Computed values

Measurements on BN (P-6m2) find an optical gap of 6.04 eV (deep-UV cryogenic micro-photoluminescence of the exciton). DFT (LDA) gives boron nitride (P-6m2, No. 187) a calculated band gap of 4.19 eV.